{"compound": "ScIn2GaO6 (scandium indium gallium oxide)", "space_group": "P-6m2", "system": "pressurized to 8 GPa", "method": "DFT-PBEsol", "calculated direct gap E_g,dir [eV]": 2.064}
{"compound": "Y2ZnSe4", "space_group": "P3m1", "system": "at 1.5 GPa", "method": "DFT-PBEsol", "calculated direct gap E_g,dir [eV]": 0.411}
{"compound": "antifluorite K2O", "method": "PBE0@PBE", "calculated direct gap E_g,dir [eV]": 4.570}
{"compound": "otavite (CdCO3)", "method": "DFT-r2SCAN", "calculated direct gap E_g,dir [eV]": 4.349}
{"compound": "chalcopyrite MgSiP2", "system": "under uniaxial strain of -0.8% in the [001] direction", "method": "DFT-PBE", "calculated direct gap E_g,dir [eV]": 1.330, "experiment": "unstrained MgSiP2 (I-42d): band gap = 2.2 eV"}
{"compound": "InGaPAs", "space_group": "P3m1", "system": "(11-20) biaxial strain, ε = -0.5%", "method": "DFT-PBEsol", "calculated direct gap E_g,dir [eV]": 0.278}
{"compound": "γ-InSe", "system": "(0001) biaxial strain, ε = +1%", "method": "DFT (LDA)", "remark": "doubtful: the gap is so narrow that the bands may be crossed or inverted", "calculated direct gap E_g,dir [eV]": 0.091, "experiment": "unstrained InSe (rhombohedral, R3m): smallest direct gap = 1.35 eV"}
{"compound": "alpha-quartz GeO2", "space_group": "P3221", "system": "at 3 GPa", "method": "HSE06@PBE", "calculated direct gap E_g,dir [eV]": 5.408, "experiment": "GeO2 (hexagonal, quartz type, P3121) at ambient pressure: band gap = 6.6 eV"}
{"compound": "GaAl3S6 (gallium aluminum sulfide)", "space_group": "R3", "system": "(0001) biaxial strain, ε = +0.8%", "method": "DFT-PBE", "calculated direct gap E_g,dir [eV]": 2.029}
{"compound": "Pb3HfTi2O9 (lead hafnium titanium oxide)", "space_group": "P4/mmm", "method": "B3LYP", "calculated direct gap E_g,dir [eV]": 3.250}
{"compound": "PbZn3Se2Te2", "space_group": "Pm", "system": "keeping the HgZn3Se2Te2 lattice", "method": "DFT-HSE06", "calculated direct gap E_g,dir [eV]": 1.619}
{"compound": "Zn2SnSiO6", "space_group": "R3", "system": "(0001) biaxial strain, ε = +2.4%", "method": "PBE0@PBE", "calculated direct gap E_g,dir [eV]": 4.734}
{"compound": "GeSb2S4", "system": "2D sheet, in-plane ε_xx = ε_yy = -1%", "method": "DFT-PBEsol", "calculated direct gap E_g,dir [eV]": 0.422}
{"compound": "rock-salt PbSe", "system": "(111) biaxial strain, ε = -1%", "method": "GW (G0W0@LDA)", "calculated direct gap E_g,dir [eV]": 0.485, "experiment": "unstrained PbSe (rocksalt, Fm-3m): smallest direct gap = 0.29 eV (300 K)"}
{"compound": "KNbO3", "space_group": "Amm2", "system": "+1.5% shear strain between [100] and [010]", "method": "PBE0", "calculated direct gap E_g,dir [eV]": 4.966}
{"compound": "In2Ga2SSe3", "space_group": "P3m1", "system": "(0001) biaxial strain, ε = +2%", "method": "HSE06@PBE", "calculated direct gap E_g,dir [eV]": 0.853}
{"compound": "W3MoS8 (tungsten molybdenum sulfide)", "space_group": "P-6m2", "method": "DFT-PBEsol", "calculated direct gap E_g,dir [eV]": 1.437, "experiment": "Mo0.25W0.75S2 (alloy, P63/mmc): band gap = 2.27 eV (1 layer, 300 K, scanning tunnelling spectroscopy)"}
{"compound": "Pb2TiHfO6 (lead titanium hafnium oxide)", "space_group": "Pmm2", "system": "-3% (001) biaxial strain, out-of-plane dimension fixed", "method": "DFT-PBE", "calculated direct gap E_g,dir [eV]": 2.271}
{"compound": "ZrS2 (zirconium sulfide)", "space_group": "Pca21", "system": "uniaxial strain ∥ [100]: +1.5%, transverse dimensions constant", "method": "RPBE", "calculated direct gap E_g,dir [eV]": 1.200}
{"compound": "InGaAlP3 (indium gallium aluminum phosphide)", "space_group": "P3m1", "system": "under uniaxial strain of -2.25% in the [1-100] direction", "method": "r²SCAN+rVV10", "calculated direct gap E_g,dir [eV]": 1.305}
{"compound": "InB7N8", "space_group": "Cmm2", "system": "pressurized to 2 GPa", "method": "HSE06@PBE", "calculated direct gap E_g,dir [eV]": 4.088}
{"compound": "MgO", "space_group": "Fm-3m", "system": "at 6 GPa", "method": "PBE0@PBE", "calculated direct gap E_g,dir [eV]": 7.680, "experiment": "MgO (Fm-3m) at ambient pressure: band gap = 7.77 eV (reflectance)"}
{"compound": "Mg3Zn5S8", "space_group": "Pm", "system": "+1% biaxial strain in the (100) plane", "method": "HSE06@PBE", "calculated direct gap E_g,dir [eV]": 3.442}
{"compound": "B2SbAs", "space_group": "P-4m2", "method": "RPBE", "calculated direct gap E_g,dir [eV]": 0.959}